formula & symmetry & system & functional & remark & result & lab value \\
\hline
Sr$_{5}$Si$_{2}$N$_{6}$ & C2/c, #15 & - & r²SCAN & - & elastic shear modulus 42 GPa; modulus of elasticity 108 GPa & - \\
rhombohedral tetraaluminium tricarbide & - & element: C, site: C1 & the Bethe-Salpeter equation for an X-ray absorption spectrum (on r2SCAN's bands) & at one of C's 2 sites & Bethe–Salpeter C 1s photoabsorption cross section at the lowest-energy peak 4.10 Mb & - \\
NiSi & Pmmn & - & r²SCAN & - & D$_{calc}$ 6.37 g/cm^3; decomposition energy ΔE$_{d}$ (compound minus competing phases) 61 meV/atom; E$_{coh}$ 5.07 eV/atom; total DOS at the Fermi energy 0.25 per eV per atom & NiSi (Pnma): density 5.99 g/cm³ \\
AuGaTeSe & Cc & (110) surface & r2SCAN+rVV10 & - & E$_{surf}$ 0.48 J/m² & - \\
Sr2PtZn3 & Cm & - & r²SCAN & - & second-highest principal plasma energy divided by the highest 0.82; fraction of incident solar radiation absorbed by a flat surface 35 %; luminous transmittance in daylight (10 nm film) 40 %; LSPR quality factor −ε′/ε″ (λ = 633 nm) 0.80; reflectance R at λ = 633 nm 63 %; ΔR between polarizations at 633 nm 27 points & - \\
cobalt monoboride & Pnma, #62 & - & time-dependent r2SCAN & - & TDDFT principal electron energy-loss peak position 27.4 eV & - \\
BaSrFe4O8 & P-31m & - & r2SCANh & - & calculated minimum direct energy gap 4.20 eV; D$_{calc}$ 4.64 g/cm^3; decomposition energy ΔE$_{d}$ (compound minus competing phases) -17 meV/atom & - \\
BeNi$_{3}$Sc$_{2}$ & R-3m, #166 & - & r²SCAN & - & elastic shear modulus 63 GPa; modulus of elasticity 163 GPa & - \\
ilmenite-type MnNiO$_{3}$ & - & temperature: 300 & r2SCAN+U & - & four-phonon contribution to the total scattering rate of heat-carrying phonons at 300 K (BTE, r2SCAN+U) 3.2 %; Λ$_{50}$ (r2SCAN+U phonon BTE, 300 K) 97.6 nm & - \\
cupric molybdate-III & - & - & r2SCAN+U & without LO-TO splitting & highest-frequency Γ mode without LO–TO splitting 890 cm^-1 & - \\
Au$_{2}$CdGeS$_{4}$ & Pna2$_{1}$, #33 & - & r²SCAN & - & cell volume per atom 24.3 Å³/atom & - \\
benitoite (TiBaSi$_{3}$O$_{9}$) & - & - & r2SCAN+rVV10 & - & incompressibility 124 GPa & bulk modulus 117.9 GPa (benitoite, low-pressure hexagonal, single crystal, single-crystal X-ray diffraction compression) \\
ordered Zr$_{0.5}$Ti$_{0.5}$As & P6$_{3}$mc, #186 & (10-10) slab & r²SCAN & - & E$_{surf}$ 1.16 J/m² & - \\
MnCoSm$_{2}$O$_{6}$ & P2$_{1}$/c, #14 & - & r2SCAN+U & 4f levels left out & calculated band gap E$_{g}$ 1.76 eV & - \\
ordered MgSn$_{0.5}$Si$_{0.5}$As$_{2}$ & I-4, #82 & - & r²SCAN & - & incompressibility 59 GPa & - \\
Co$_{3}$Ta$_{2}$Ge & P6$_{3}$/mmc, #194 & - & r²SCAN & - & D$_{calc}$ 13.07 g/cm^3; decomposition energy ΔE$_{d}$ (compound minus competing phases) 77 meV/atom; E$_{coh}$ 5.89 eV/atom; total DOS at the Fermi energy 0.89 per eV per atom & - \\